Computed values

Q: What does PBE give for CaFe4Sb12 (Im-3)?
A: The magnetic moment is 0.1 μB per atom.

Q: What does LDA give for ordered W$_{0.25}$Mo$_{0.75}$Te$_{2}$ (#25) (remark: doubtful: it includes the strain energy of another functional's geometry)?
A: The formation energy is -0.1 eV per atom.

Q: What does LDA give for B2NP (R3m)?
A: The lattice constant a is 2.876 Å, the lattice constant c is 14.34 Å, the density is 3.231 g/cm³, the mean distance to the nearest neighbour is 1.673 Å, the shortest distance from B to its first shell of neighbours is 1.564 Å and the longest distance from B to its first shell of neighbours is 1.950 Å.

Task: estimate the r2SCAN result for a sheet of MgGeSe$_{3}$ (with the lattice vectors of CdGeSe$_{3}$).
Answer: density of states within about 0.2 eV of the Fermi level 0.421 states/eV per atom

Task: estimate the LDA result for InB$_{3}$N$_{4}$ (#44) (at 3 GPa) (remark: doubtful).
Answer: hole mass (harmonic mean over directions) 0.751 m_e

Q: What does r2SCAN give for Si5C3Ge2 (Imm2) (+3% biaxial strain in the (001) plane) (remark: doubtful)?
A: The energy relative to the unstrained cell is 16.48 meV/atom.

Task: estimate the PBEsol result for BaSrZr$_{2}$O$_{6}$ (#38).
Answer: density 5.792 g/cm³, mean distance to the nearest neighbour 2.213 Å, lattice constant a 8.318 Å, lattice constant b 5.884 Å, lattice constant c 5.898 Å and mean distance from the Zr site to its 6 nearest neighbours 2.083 Å

Q: What does PBE give for Sr$_{2}$ZrTiO$_{6}$ (#225)?
A: The formation energy is -3.2 eV per atom.

Task: estimate the PW91 result for a sheet of GeBi$_{2}$SeTe$_{3}$ (remark: doubtful).
Answer: ionization energy 5.3 eV

Task: estimate the LDA result for cubic Ca$_{3}$NAs.
Answer: hole mass (harmonic mean over directions) 0.183 m_e, shear modulus (Hill average) 58.94 GPa, Young's modulus (Hill average) 138.8 GPa, elastic constant C11 166.7 GPa and elastic constant C12 24.26 GPa

Task: estimate the PBEsol result for PdIr$_{3}$GeSi (#51) (with the lattice vectors of PdNi$_{3}$GeSi).
Answer: density of states within about 0.4 eV of the Fermi level 0.536 states/eV per atom

In experiments on PbTe (Fm-3m), the volume is 29.18 Å³/atom (diffraction).
Q: What does PBEsol give for B1 PbTe?
A: The volume is 33 Å³ per atom.